Calculated properties

We ran PBE0 on Ti2NbO6 (P42/mnm) and found that its ΔHf is -3.03 eV/atom.
When the (110) surface of Nb4ReAl3 (I4/mcm) is calculated with DFT (r2SCAN), the E_surf is 2.37 J m-2.
When SrCaBe4N4 (P-3m1) (ion: Mn2+, site: Sr) is calculated with a hybrid's calculation of manganese's light (HSE06 ΔSCF on r2SCAN+U's structure, scaled to measurement) (remark: relaxed in a mixed state, so perhaps too high), the emission energy Eem of Mn²⁺ is 1.508 eV.
We ran r2SCAN+rVV10 on Co5Ni (P-62m) and found that its maximum local magnetic moment is 1.90 Bohr magnetons, its spontaneous magnetization is 1.75 T, its modulus of the electron spin polarization P(EF) is 69 % and its lowest energy among non-FM spin configurations, referenced to FM is 148 meV per magnetic atom.
We ran DFT (r2SCAN) on Y3U2O10 (C2/m) and found that its shear modulus G is 77 GPa and its modulus of elasticity is 205 GPa.
When Tl2GeSe3 (P-1) is calculated with DD-r2SCANH with spin-orbit coupling, the offset of the lowest direct gap above the band gap computed with DD-r²SCANH is 0.16 eV.
We ran DFT (r2SCAN) on Y2Pd3Al5 (Ibam) and found that its ΔHf is -0.83 eV/atom.
We ran r2SCAN+rVV10 on ZrB12 (zirconium dodecaboride) (Fm-3m) and found that its shear modulus G is 219 GPa and its modulus of elasticity is 504 GPa.
When a nitrogen dopant on a tellurium site in BiSb7Te12 (C2/m) is calculated with the study of a defect (r2SCAN+rVV10, against HSE06's band edges), the mid-gap defect formation energy in the most favourable chemical-potential limit is 2.61 eV.
We ran DFT (r2SCAN) on Hf5Ge4(121) (Pnma) and found that its E_vac − EF is 4.21 eV.
We ran DFT (r2SCAN) on Ta3Re(110) (Fm-3m) and found that its E_surf is 2.88 J m-2.
We ran DFT (r2SCAN) on Ti6N (P-31m) and found that its shear modulus G is 78 GPa and its modulus of elasticity is 196 GPa.
We ran DFT (r2SCAN) on SrPd4Te2(210) (P4_2/mnm) and found that its E_surf is 0.71 J m-2.
When LaCoO3 (lanthanum cobaltite) (Pnma) is calculated with DFT (r2SCAN), the ΔHf is -2.54 eV/atom. In the lab, LaCoO3 (R-3c) shows a formation enthalpy of -1232 kJ/mol (powder, 298.15 K, acid solution calorimetry).
When ScRhGe(101) (Pnma) is calculated with DFT (r2SCAN), the E_surf is 1.48 J m-2.
We ran r2SCAN+rVV10 on TaWO5 (C2/c) and found that its net spin moment is 0.00 μ_B/atom.
We ran hybrid DFT (HSE06) on SrLa2O4 (Pnma) and found that its theoretical smallest direct gap is 4.74 eV.
When C6O2F4 (fluoranil) (P2_1/c) is calculated with an optimally tuned hybrid (PBE-based), the theoretical lowest direct band gap minus fundamental band gap from the optimally tuned hybrid is 0.05 eV, the optimally tuned short-range exact-exchange fraction is 45.4 % and the spread Ω of the Wannier function used in the optimal tuning is 3.25 Å².
We ran DFT (r2SCAN) on ScNi5(11-22) (P6/mmm) and found that its E_surf is 2.28 J m-2.
We ran r2SCAN, against HSE06's band edges on a cobalt dopant on a silicon site in tetragonal silicon disulfide (I-42d) and found that its EC − ED is 3.53 eV, its acceptor level above the VBM is 1.45 eV and its min(ET − EV, EC − ET) for the deepest defect level is 1.64 eV.
We ran a hydrogen-like model (on r2SCAN+rVV10's band mass) on a tin dopant on an antimony site in CaSb4Te7 (P-3m1) (remark: a hydrogen-like estimate) and found that its min(ET − EV, EC − ET) for the deepest defect level is 0.00 eV and its EA − EV of the dopant is 0.00 eV.
When K6CdTe4(10-10) (P6_3mc) is calculated with r2SCAN+rVV10, the E_surf is 0.27 J m-2.
When ScHf5N5(010) (C2/m) is calculated with DFT (r2SCAN), the E_vac − EF is 2.66 eV.
When Nb5Cu4Si4 (I4/m) (temperature: 1600) is calculated with PET-MAD, by classical dynamics at 300 K, the linear thermal expansivity at 300 K by molecular dynamics using a universal machine-learned force field is 8.6 ×10⁻⁶ K⁻¹.